Calculated properties

Task: estimate the DFT-r2SCAN result for Fe₅Sn₇ [I4mm, no. 107].
Answer: E_f 0.2 eV atom⁻¹

Q: What does DFT-r2SCAN give for ordered SrGa₁.₅Al₀.₅ [P6̄m2, no. 187]?
A: The E_f is -0.5 eV atom⁻¹.

Q: What does r²SCAN+rVV10 give for HfNiBi [Pmma]?
A: The E_f is -0.4 eV atom⁻¹.

Task: estimate the DFT-r2SCAN result for Cd2BeTe3 [Cmc21].
Answer: E_f -0.5 eV atom⁻¹

Task: estimate the r²SCAN+rVV10 result for Zr₂Se [Pnnm, no. 58].
Answer: E_f -1.1 eV atom⁻¹

In the lab, Ga7Te10 (R32) shows a formation enthalpy of -958 kJ/mol (relying on a tabulated enthalpy of Ga₂Te₃, at 298 K, by the electromotive force method).
Task: estimate the DFT-r2SCAN result for Ga₇Te₁₀ [R32, no. 155].
Answer: E_f -0.4 eV atom⁻¹

Q: What does DFT-r2SCAN give for ScHfN [P6̄m2, no. 187]?
A: The E_f is -1.3 eV atom⁻¹.

Task: estimate the rev-vdW-DF2 result for Nd2SBr2 [R-3m].
Answer: E_f -2.0 eV atom⁻¹

Task: estimate the DFT-r2SCAN result for KBaGa [Cmcm, no. 63].
Answer: E_f -0.3 eV atom⁻¹

Q: What does DFT-r2SCAN give for Mo₂RuB₂ [Pnnm, no. 58]?
A: The E_f is -0.4 eV atom⁻¹.

Task: estimate the DFT-HSE06 result for wurtzite-stannite Cu₂ZnSiSe₄.
Answer: E_f -0.6 eV atom⁻¹

Q: What does DFT-r2SCAN give for Fe₃Ir₅ [Cmmm, no. 65]?
A: The E_f is -0.1 eV atom⁻¹.

Task: estimate the DFT-r2SCAN result for Cd₃Te₂S [Imm2, no. 44].
Answer: E_f -0.6 eV atom⁻¹

Task: estimate the DFT-r2SCAN result for Dy₄ZnS₂ [Cmcm, no. 63].
Answer: E_f -1.4 eV atom⁻¹

Task: estimate the HSE06+D3 result for Li₂SiS₃ [Cmc2₁, no. 36].
Answer: E_f -1.2 eV atom⁻¹

Task: estimate the DFT-HSE06 result for Cu₂BeGeS₄ [I4̄, no. 82].
Answer: E_f -0.6 eV atom⁻¹

Q: What does r²SCAN+U give for Al₉CrO₁₂(BO₃)₂ [P1, no. 1]?
A: The E_f is -3.2 eV atom⁻¹.

Q: What does DFT-r2SCAN give for Y₂Ir₅P₂ [P4/mmm, no. 123]?
A: The E_f is -1.0 eV atom⁻¹.

Q: What does r²SCANh give for dolomite-type SrSn(BO₃)₂?
A: The E_f is -2.6 eV atom⁻¹.

Q: What does DFT-r2SCAN give for Ti2MoPb [Fm-3m]?
A: The E_f is 0.0 eV atom⁻¹.

Task: estimate the PBE0 result for ordered Ba₀.₅Ca₀.₅Dy₂O₄ [Pmc2₁, no. 26].
Answer: E_f -3.4 eV atom⁻¹

Task: estimate the DFT-r2SCAN result for PdPt₂Sb₂ [R3̄m, no. 166].
Answer: E_f -0.4 eV atom⁻¹

Q: What does r²SCAN+rVV10 give for ErNi₂P₂ [I4/mmm, no. 139]?
A: The E_f is -1.1 eV atom⁻¹.

Q: What does r²SCAN+U give for LiMnSnO4 [Imma]?
A: The E_f is -2.0 eV atom⁻¹.